HISS gives HfTe (space group No. 187) a volume of 23.1 Å³/atom. SCAN+rVV10 predicts that Y$_{4}$Au$_{3}$Zn (space group No. 123) (-3% biaxial strain in the (001) plane, other dimensions held) has a computed band gap of 0.00 eV. r²SCAN predicts that LaAlGeN$_{2}$O$_{2}$ (space group No. 156) has an electron effective mass of 0.47 m_e. r2SCAN+D3(BJ) predicts that SeO$_{3}$ (space group No. 63) (at 1 GPa) has a volume of 17.4 Å³/atom. Experiment gives SeO3 (P-421c) at ambient pressure a volume of 15.32 Å³/atom (diffraction). MACE-MPA-0 (machine-learned potential) gives NbVN (space group P4/nmm) a bulk modulus of 262 GPa. GGA-PBEsol gives Ca$_{2}$Cd$_{3}$Cu$_{2}$ (space group No. 12) (-0.8% biaxial strain in the (001) plane) a density of states within about 0.2 eV of the Fermi level of 0.445 states/eV per atom, an energy relative to the unstrained cell of 0.682 meV/atom and a mean in-plane stress, positive in tension of -0.642 GPa. GLLB-SC predicts that NaSrHgBi (space group No. 216) (-4.5% biaxial strain in the (001) plane, other dimensions held) has an electron effective mass of 0.22 m_e. LDA gives CuSiP2 (space group I-42d) (-2.4% uniaxial strain along [100]) a density of states within about 0.2 eV of the Fermi level of 0.520 states/eV per atom.